formula	symmetry	case	measured	method	remark	result
Hf2Zr3O10	I4/mmm	-	-	DFT-PBEsol	without LO-TO splitting	top zone-centre optical mode 686 cm^-1
ZnGeCl6	-	two-dimensional (2D) nanosheet	-	DFT-PBE	-	valence band maximum below the vacuum level 7.75 eV
monoclinic In2GaAlO6 (indium gallium aluminum oxide)	Cm	-	-	DFT-r2SCAN	-	reciprocal of the direction-averaged inverse hole effective mass 2.268 m0
hexagonal MnSe (manganese monoselenide)	P63/mmc	-	MnSe (P63mc): volume = 24.70 Å³/atom (diffraction)	DFT (LDA)	-	V/N 17.3 Å³ per atom
L11 PtPd	-	-3% (0001) biaxial strain, out-of-plane dimension fixed	-	MS2	-	mean density of states in a window of roughly ±0.2 eV centred on EF 1.543 states/eV per atom; mean Fermi speed 3.949 10⁵ m/s; energy relative to the unstrained structure 53.17 meV atom⁻¹; average in-plane stress (tensile positive) -21.17 GPa
alpha-cristobalite germanium(IV) oxide	-	-	GeO2 (phase not stated): formation enthalpy = -580 kJ/mol (298 K)	DFT-PBEsol	-	enthalpy of formation -1.63 eV atom⁻¹
rhombohedral MgCd4S4Se	R3m	-	-	PET-OMat-S (machine-learned potential)	without LO-TO splitting	top zone-centre optical mode 350 cm^-1
orthorhombic NiB (nickel monoboride)	Pnma	-	-	DFT-PBEsol	-	mean density of states in a window of roughly ±0.2 eV centred on EF 0.401 states/eV per atom
IrCu	P-6m2	+0.75% biaxial strain in the (0001) plane	-	DFT-PBEsol	without LO-TO splitting	top zone-centre optical mode 250 cm^-1
BN	Fmm2	-	BN (phase not stated): band gap = 6.4 eV (300 K, indirect)	rVV10	-	calculated bandgap 3.43 eV
trigonal Cd5HgS2Se4	P3m1	(0001) biaxial strain, ε = +2.4%	-	DFT-PBE	-	V/N 29.5 Å³ per atom
YRh3C	Pm-3m	+3% uniaxial strain along [111]	-	r2SCAN+D3(BJ)	-	V/N 14.3 Å³ per atom
B2 WMo	Pm-3m	-3% uniaxial strain along [111]	-	EAM (force field)	without LO-TO splitting	top zone-centre optical mode 230 cm^-1
tetragonal Pb2BiNbO6 (lead bismuth niobium oxide)	P4/mmm	-	-	SevenNet-l3i5 (machine-learned potential)	without LO-TO splitting	top zone-centre optical mode 638 cm^-1
Pt2GeSi	Pmn21	-	-	MACE-MPA-0 (machine-learned potential)	-	enthalpy of formation -0.59 eV atom⁻¹
Pb2Si2S4TeSe3	-	two-dimensional (2D) nanosheet	-	DFT-PBEsol	doubtful	valence band maximum below the vacuum level 4.92 eV
orthorhombic intermetallic MnFeCo3Ni3	Pmm2	-	-	vdW-DF	-	total magnetic moment per atom 1.32 μB/atom
trigonal In5GaNAs5	P3m1	-	-	DFT-r2SCAN	-	enthalpy of formation -0.15 eV atom⁻¹
rhombohedral Cd2STe	R3m	uniaxially strained by +3% along [1-100], zero transverse strain	-	DFT-PBE	-	energy relative to the unstrained structure 5.417 meV atom⁻¹; stress along the uniaxial loading direction (positive for tension) 1.795 GPa
hexagonal La3Ag3Si2Ge	P-6	+1% (0001) biaxial strain, out-of-plane dimension fixed	-	DFT-PBEsol	-	energy relative to the unstrained structure 2.150 meV atom⁻¹; average in-plane stress (tensile positive) 1.626 GPa
lonsdaleite (C)	P63/mmc	-	C (diamond, Fd-3m): electron mass = 0.386 m_e (single crystal, conductivity, time-resolved cyclotron resonance)	PBEsol+D3	-	me* 0.37 m0
orthorhombic GeSi3	Fmm2	-1% [001] uniaxial strain	Si0.75Ge0.25 (diamond-type random alloy, Fd-3m): highest zone-centre phonon = 502 cm⁻¹ (film, 300 K, Raman scattering)	Tersoff (force field)	without LO-TO splitting	top zone-centre optical mode 552 cm^-1
LiLaV2O7	I-4m2	+2% uniaxial strain along [110]	-	PET-OMat-S (machine-learned potential)	-	energy relative to the unstrained structure 2.739 meV atom⁻¹; stress along the uniaxial loading direction (positive for tension) 3.647 GPa
Ga4SeS3	P3m1	-0.75% biaxial strain in the (0001) plane	-	PBE+D3(BJ)	-	lattice strain perpendicular to the (0001) planes 0.404 %
rock salt caesium fluoride	Fm-3m	-	volume = 27.11 Å³/atom (diffraction)	DFT (LDA)	-	V/N 24.6 Å³ per atom
monoclinic Cd2MnZnS4 (cadmium manganese zinc sulfide)	Cm	-	-	HSEsol	-	largest on-site spin moment 4.480 μB
orthorhombic In2GaAsSb2	Imm2	-	-	PET-OMat-S (machine-learned potential)	-	G_VRH 22.62 GPa; isotropic Young's modulus in the Voigt–Reuss–Hill (VRH) scheme 57.58 GPa; polycrystalline Poisson's ratio ν (Hill average) 0.273; Vickers hardness (empirical model) 3.416 GPa; longitudinal wave velocity of the polycrystalline aggregate 3.675 km/s; isotropic aggregate VS 2.055 km/s
hexagonal SiGe	P63mc	(0001) biaxial strain, ε = -4.5%	-	GFN1-xTB (tight binding)	-	minimum optical phonon frequency ω_min at the Γ point (imaginary modes negative) 40.74 cm^-1
trigonal ZrPCl	P3m1	(0001) biaxial strain, ε = +1.6%	-	PBE+D3(BJ)	without LO-TO splitting	top zone-centre optical mode 345 cm^-1
kesterite copper zinc tin selenide	I-4	(100) biaxial strain, ε = +2%	unstrained Cu2ZnSnSe4 (I-42m): volume = 22.93 Å³/atom (diffraction)	SevenNet-0 (machine-learned potential)	-	V/N 24.2 Å³ per atom
tetragonal intermetallic CoNi2Fe	I-4m2	-	-	PET-OMat-S (machine-learned potential)	-	G_VRH 85.63 GPa; isotropic Young's modulus in the Voigt–Reuss–Hill (VRH) scheme 221.6 GPa; c11 244.4 GPa; c12 137.0 GPa; c13 153.9 GPa; c33 234.6 GPa
rhombohedral intermetallic ZnSnBi2	R3m	-	-	PET-MAD-S 1.6 (machine-learned potential)	-	V/N 34.6 Å³ per atom